AgZnGaSe3 [C2221] | DFT-r2SCAN | average volume per atom: 24.1 Å³/atom
wurtzite BP | DFT-r2SCAN | average volume per atom: 11.7 Å³/atom [expt.: BP (F-43m): volume = 11.77 Å³/atom (diffraction)]
LuZnGaO$_4$ [R3m] | DFT-r2SCAN | average volume per atom: 11.9 Å³/atom
La$_2$CdIn$_5$ [P4/mmm] | r2SCAN+rVV10 | average volume per atom: 26.4 Å³/atom
SrAlGeF [P4/nmm] | DFT-r2SCAN | average volume per atom: 19.8 Å³/atom
CuMgO₂ [C2/m] | DFT-r2SCAN | average volume per atom: 9.8 Å³/atom
CuNbO$_3$ [C2/m] | DFT-HSE06 | average volume per atom: 14.1 Å³/atom [expt.: volume = 13.54 Å³/atom (diffraction)]
La$_4$Zn$_2$O [I4/mmm] | DFT-r2SCAN | average volume per atom: 27.0 Å³/atom
YZrNi2P2 [P63/mmc] | DFT-r2SCAN | average volume per atom: 15.8 Å³/atom
Zr$_3$RuO [Cmcm] | DFT-r2SCAN | average volume per atom: 16.8 Å³/atom
Al3BN4 [Pmn21] | DFT-r2SCAN | average volume per atom: 9.2 Å³/atom
MgF$_2$ [Pa$\bar{3}$] | DFT-r2SCAN | average volume per atom: 10.0 Å³/atom [expt.: MgF2 (P42/mnm): volume = 10.88 Å³/atom (diffraction)]
Co$_2$AlB$_2$ [Cmmm] | DFT-r2SCAN | average volume per atom: 8.8 Å³/atom
LiCoSbO4 [Imma] | DFT-r2SCAN | average volume per atom: 11.4 Å³/atom
BaW$_2$O$_4$(AsO$_4$)$_2$ [P2$_1$/c] | DFT-r2SCAN | average volume per atom: 14.6 Å³/atom
Na$_2$BaSi$_2$O$_6$ [P2$_1$] | DFT-r2SCAN | average volume per atom: 14.1 Å³/atom [expt.: volume = 14.02 Å³/atom (diffraction)]
Mg$_5$Tl$_2$ [Ibam] | DFT-r2SCAN | average volume per atom: 22.9 Å³/atom
Li2NiO2F [C2/m] | r2SCANh | average volume per atom: 8.2 Å³/atom
CsTmS$_2$ [R$\bar{3}$m] | rev-vdW-DF2 | average volume per atom: 27.7 Å³/atom
MgS [F$\bar{4}$3m] | r2SCAN+rVV10 | average volume per atom: 22.4 Å³/atom [expt.: MgS (Fm-3m): volume = 17.61 Å³/atom (diffraction)]
Hf$_2$Sb$_3$Te [Pnnm] | r2SCAN+rVV10 | average volume per atom: 24.2 Å³/atom
PbGe$_4$O$_9$ [C2] | DFT-r2SCAN | average volume per atom: 12.8 Å³/atom [expt.: volume = 12.59 Å³/atom (diffraction)]
Na$_5$Tm$_4$Si$_4$O$_{16}$F [I$\bar{4}$] | r2SCAN+rVV10 | average volume per atom: 11.5 Å³/atom
Bi$_2$TeO$_6$ [Cmce] | DFT-r2SCAN | average volume per atom: 13.4 Å³/atom